First-principles data

| formula | space group | case | functional | result | observed |
|---|---|---|---|---|---|
| Al3Mn4 | C2/m, monoclinic | - | r²SCAN | largest atomic moment 3.48 μB; magnetisation 0.00 T; size of the spin polarisation at Fermi level 0.00 %; lead of parallel spins over the best other order -87 meV per magnetic atom | - |
| AuGdTe2 | P-421m, tetragonal | - | r²SCAN | volume 29.4 Å³/atom | - |
| La2GdSi2 | P4/mbm | (301) surface | r²SCAN | work function 2.95 eV | - |
| NdIn3B4O12 | R32, rhombohedral | - | r²SCAN | density 5.25 g/cm³; energy above competing phases 21 meV/atom | - |
| AlMoFe2 | Fm-3m, cubic | - | Meep, on r2SCAN | wire-grid extinction ratio at 248 nm 24.9 dB; wire-grid transmittance at 248 nm 49 % | - |
| CuZr4As | I422, tetragonal | - | r²SCAN | volume 19.5 Å³/atom | - |
| Ga3Cu3SiSe8 | P-4, tetragonal | - | r²SCAN | net moment 0.00 μB/atom | - |
| Fe2Ni3 | C2/m | - | r²SCAN | largest atomic moment 3.03 μB; magnetisation 1.67 T; size of the spin polarisation at Fermi level 59 %; lead of parallel spins over the best other order 88 meV per magnetic atom | Fe0.4Ni0.6 (alloy, Fm-3m): saturation moment per atom 1.5 μB (magnetisation) |